Simulation summary

Formula	Symmetry	System	experiment	Theory	Remark	Calculated bandgap [eV]
tetragonal Y$_{3}$Ta$_{2}$N$_{5}$O$_{2}$	I4/mmm	at 10 GPa	-	HSE	-	1.31
gamma-ZrH	P4$_{2}$/mmc	+1.6% biaxial strain in the (001) plane	-	GGA-PBEsol	-	0.00
monoclinic LuAu$_{3}$As$_{2}$	C2/m	at 10 GPa	-	GGA-PBEsol	-	0.00
hexagonal TaSe$_{2}$	P-6m2	+5.4% shear strain between [1-100] and [0001]	unstrained TaSe2 (2H, P63/mmc): band gap = 0 eV (a metal, no gap)	DFT-LDA	-	0.00
C3H4I2O2	P21/c	at 0.5 GPa	-	HSE06+D3	-	3.88
hexagonal MoMnIr$_{6}$	P-6m2	-	-	r2SCAN+rVV10	not the ground state	0.00
tetragonal VNi$_{2}$Al	P4/mmm	-2% biaxial strain in the (001) plane	unstrained VNi2Al (Heusler, Fm-3m): band gap = 0 eV (a metal, no gap)	HISS	-	0.00
orthorhombic Ag$_{2}$Te	Cmcm	-	Ag2Te (P21/c): band gap = 0.06 eV	HSE	doubtful: it relaxed to a cell whose proportions differ from the given one's by over 8%	1.21
tetragonal ordered In$_{0.5}$Al$_{0.5}$Te	I-42d	-	-	evGW0@r2SCAN	-	2.06
trigonal Sr$_{2}$TeCl$_{2}$	P-3m1	-	-	DD-r2SCANH	-	4.73
InGaAlN3	P-4m2	Pmm2 order with 40% unlike pairs	-	GW (G₀W₀@r2SCAN)	doubtful: a label or description may not fit the structure that was computed	2.19
hexagonal CoNiPd$_{2}$	P-6m2	-	-	r²SCAN	-	0.00
cubic MnPtPdAl	F-43m	at 4 GPa	-	GGA-PBEsol	-	0.00
rhombohedral TlBiSTe	R3m	-	-	ωB97X	-	4.44
monoclinic GaSbO$_{4}$	C2/m	-	-	GW (G₀W₀@r2SCAN)	-	3.75
orthorhombic CS$_{2}$	Pnma	-	-	HSE06+D3(BJ)	-	3.75
NaTlO	Pmmn	-	-	GGA-PBEsol	-	0.50
Ca2SnO4	Pbam	+3% biaxial strain in the (010) plane, other dimensions held	unstrained Ca2SnO4 (Pbam): band gap = 5.05 eV	HSE	-	4.12
orthorhombic Li$_{3}$ClI$_{2}$	Imm2	-	-	GGA-PBEsol	-	4.05
rhombohedral Cd$_{5}$S$_{2}$SeTe$_{2}$	R-3m	-	-	HSE	-	0.00
trigonal BaSn$_{2}$Te$_{3}$	P-3m1	+2.4% uniaxial strain along [0001], other dimensions held	-	vdW-DF2	-	0.85
hexagonal Hf$_{3}$Zr$_{3}$PtSb$_{2}$	P-62m	+2% biaxial strain in the (0001) plane, other dimensions held	-	HSE	-	0.00
trigonal Cd$_{5}$ZnSSe$_{5}$	P3m1	-2% biaxial strain in the (0001) plane	-	HSE	-	1.50
tetragonal InGa$_{2}$	I4/mmm	-	-	HSEsol	-	0.00
triclinic C$_{5}$H$_{4}$N$_{2}$O$_{3}$Se$_{2}$	P-1	on the lattice of C5H4N2O3S2	-	HSE06+D3(BJ)	-	2.96
monoclinic La$_{4}$TiAsTe$_{2}$	P2/m	-	-	r2SCAN+rVV10	-	0.00
orthorhombic La$_{2}$Pt	Pnma	-	-	SG4	-	0.00
tetragonal Hf$_{2}$Ge	I4/mcm	+1% uniaxial strain along [001]	unstrained Hf2Ge (I4/mcm): band gap = 0 eV (metallic, no gap)	HSE	-	0.00
cubic MgMn$_{2}$O$_{4}$	Fd-3m	on the lattice of MgNi2O4	-	PBEsol+DMFT	-	0.60
tetragonal ordered GaAs$_{0.4}$Sb$_{0.6}$	I-4m2	+0.8% uniaxial strain along [110]	-	HSE	-	0.73
Ca3SeTe2	P-3m1	on the lattice of Ca3STe2	-	HSE	-	2.18
Ta4Pd3Au	Pm	-0.5% biaxial strain in the (100) plane	-	HSE	-	0.00